D03 Fe3Al by MEAM (force field) → volume 12 Å³ per atom
WFeCo2P2 in Pmn21 by PBEsol → volume 11 Å³ per atom
chalcopyrite MgSnAs2 in I-42d by PET-OMat-S+D3(BJ) (machine-learned potential) → volume 27 Å³ per atom
SnSi5 in I-4m2, tetragonal by GFN1-xTB (tight binding) → volume 23 Å³ per atom
Zn3CdTe2Se2 in Cmm2, orthorhombic by r²SCAN → volume 27 Å³ per atom
KNa2SbS4 in I-42m, tetragonal by PBE+D4 → volume 25 Å³ per atom
MgZn2Cd3O6 in C2 by SevenNet-0+D3(BJ) (machine-learned potential) → volume 14 Å³ per atom
CdHgBr4 in C2/m, monoclinic by PBE+D3(BJ) → volume 30 Å³ per atom
Ge2BiSbTe5 in Cm, monoclinic by PBEsol → volume 31 Å³ per atom
cubic BaCl2 by PET-MAD-S 1.6 (machine-learned potential) → volume 33 Å³ per atom [experiment: volume = 32.95 Å³/atom (diffraction)]
Al2In2P2AsSb in Pm, monoclinic by LDA → volume 25 Å³ per atom
Fe2SnSi in P-6m2, hexagonal by PET-OMat-S (machine-learned potential) → volume 15 Å³ per atom